{"formula": "Ti", "sg": "#229", "xc": "PBEsol", "electronic density of states near the Fermi level (within about 0.2 eV) [states/eV per atom]": 2.142, "Fermi-surface average of v_F [10⁵ m/s]": 3.101, "structural energy difference relative to the P6/mmm form [meV per atom]": 114.9}
{"formula": "cubic KNbO3", "xc": "WC", "volume [Å³/atom]": 13, "lab value": "KNbO3 (P4mm): volume 12.98 Å³/atom (diffraction)"}
{"formula": "rock salt RbF", "sg": "#225", "xc": "PBE", "Voigt-Reuss-Hill Poisson ratio ν_VRH": 0.276, "polycrystalline longitudinal sound velocity [km s⁻¹]": 3.420, "isotropic aggregate V_S [km s⁻¹]": 1.904, "Debye temperature from elastic constants [K]": 219.8, "lab value": "Poisson's ratio 0.299 (NaCl structure, polycrystal, 298 K, Voigt-Reuss-Hill average of single-crystal constants, from single-crystal elastic constants), longitudinal speed of sound 3.416 km/s (rock salt, 295 K, Hill average of single-crystal constants, ultrasonic pulse), transverse speed of sound 1.82 km/s (rock salt, polycrystal), Debye temperature 212 K (NaCl structure, 298 K, from elastic constants, from room-temperature elastic constants)"}
{"formula": "gamma-MgH2", "case": "started as Pca21", "xc": "HSE06", "theoretical minimum direct band gap [eV]": 4.893}
{"formula": "Ni3SO6", "sg": "#146", "xc": "HSE06", "remark": "not the ground state", "net magnetic moment μ [μB per atom]": 0.6}
{"formula": "VPdSi", "sg": "P-62m", "xc": "PET-OMat-S (machine-learned potential)", "remark": "not the ground state", "c44 [GPa]": 103.2, "Voigt-Reuss-Hill Poisson ratio ν_VRH": 0.307, "polycrystalline longitudinal sound velocity [km s⁻¹]": 5.896, "isotropic aggregate V_S [km s⁻¹]": 3.112, "Debye temperature from elastic constants [K]": 426.6}
{"formula": "MoSTe", "sg": "#160", "case": "-0.8% biaxial strain in the (0001) plane", "xc": "r2SCAN+D3(BJ)", "(0001) out-of-plane strain [%]": 0.509}
{"formula": "Cu2GeSe3", "sg": "#9", "xc": "PBEsol", "heat of formation [eV atom⁻¹]": -0.2, "lab value": "formation enthalpy -173.9 kJ/mol, or -0.3004 eV/atom (powder, 298 K, EMF with a solid Cu+ electrolyte)"}
{"formula": "GaAlP2", "sg": "#31", "xc": "PBE", "volume [Å³/atom]": 21}
{"formula": "Al5P2As2Sb", "sg": "#119", "xc": "PBEsol", "remark": "doubtful", "harmonic mean of the directional hole effective masses [m_0]": 0.391}
{"formula": "Cs2AuPCl6", "sg": "#123", "xc": "PET-OMAD-S (machine-learned potential)", "heat of formation [eV atom⁻¹]": -1.1}
{"formula": "MoSeTe", "sg": "P63mc", "xc": "PBE+D3(BJ)", "theoretical density [g/cc]": 7.683, "nearest-neighbor distance averaged over all atoms [Å]": 2.596}
{"formula": "TaMoC2", "sg": "R-3m", "xc": "PBE", "remark": "doubtful: it includes the strain energy of another functional's geometry", "heat of formation [eV atom⁻¹]": -0.2}
{"formula": "Zr2TaNbN4", "sg": "#187", "xc": "PBEsol", "c33 [GPa]": 598.6, "c44 [GPa]": 146.4}
{"formula": "Pb2SSeTe2", "sg": "#12", "case": "on the lattice of Sn2SSeTe2", "xc": "PBEsol", "electronic density of states near the Fermi level (within about 0.4 eV) [states/eV per atom]": 0.667}
{"formula": "TaSi3C2Ge2", "sg": "#6", "xc": "PBE", "volume [Å³/atom]": 15}
{"formula": "Na3SbS4", "sg": "I-43m", "xc": "MACE-MPA-0+D3(BJ) (machine-learned potential)", "volume [Å³/atom]": 22, "lab value": "Na3SbS4 (P-421c): volume 23.39 Å³/atom (diffraction)"}
{"formula": "Cd5S4Se", "sg": "#8", "xc": "PBEsol", "heat of formation [eV atom⁻¹]": -0.6}
{"formula": "AgCu2Al", "sg": "#156", "case": "at 5 GPa", "xc": "PBEsol", "unit-cell edge length a [Å]": 4.186, "c-axis length [Å]": 10.34, "theoretical density [g/cc]": 8.320, "nearest-neighbor distance averaged over all atoms [Å]": 2.492, "shortest Ag–neighbor distance in the first coordination shell [Å]": 2.552, "distance from silver to the furthest atom in its first coordination sphere [Å]": 3.095}
{"formula": "Ta5NbN3", "sg": "#8", "xc": "MACE-MPA-0 (machine-learned potential)", "incompressibility [GPa]": 298}
{"formula": "MgNb2O6", "sg": "#136", "case": "-0.5% biaxial strain in the (001) plane", "xc": "PBEsol", "remark": "doubtful: the k-points may have missed a band edge, or a crossing of bands", "CBM effective mass [m_0]": 1.19}
{"formula": "SrAgSeCl", "sg": "#129", "xc": "PBEsol+D3(BJ)", "volume [Å³/atom]": 22}
{"formula": "MgZn2Se3", "sg": "P3m1", "xc": "PBEsol+D3", "harmonic mean of the directional hole effective masses [m_0]": 0.283}
{"formula": "AuSbMo2O8", "sg": "P2", "xc": "HSE06@PBE", "theoretical band gap [eV]": 1.8}
{"formula": "LiAlS2", "sg": "#156", "case": "-1.5% biaxial strain in the (0001) plane", "xc": "PBEsol", "(0001) out-of-plane strain [%]": 1.163}
{"formula": "Cs3As", "sg": "#225", "xc": "LDA", "CBM effective mass [m_0]": 0.36}
{"formula": "SrBiTe2F", "case": "nanosheet", "xc": "WC", "theoretical minimum direct band gap [eV]": 0.867}
{"formula": "MoSe2", "case": "nanosheet, -2% biaxial strain in its plane", "xc": "Stillinger-Weber (force field)", "strain energy per atom [meV per atom]": 11.19, "mean in-plane stress (σ_xx + σ_yy)/2 (negative in compression) [N/m]": -2.954}
{"formula": "Pb2HfTiO6", "sg": "P4/mmm", "xc": "PBEsol", "harmonic mean of the directional hole effective masses [m_0]": 0.427}
{"formula": "WIrO4", "sg": "#47", "case": "+1% uniaxial strain along [100], other dimensions held", "xc": "MACE-MPA-0 (machine-learned potential)", "remark": "doubtful: it relaxed to a cell whose proportions differ from the given one's by over 8%", "strain energy per atom [meV per atom]": 1.506, "uniaxial stress (tension positive) [GPa]": 4.076}
{"formula": "cubic SnP", "xc": "AM05", "volume [Å³/atom]": 21}
{"formula": "Pt3Cu3Al2", "sg": "#166", "xc": "PET-OMat-S (machine-learned potential)", "remark": "without LO-TO splitting", "ω_max(Γ) [1/cm]": 283}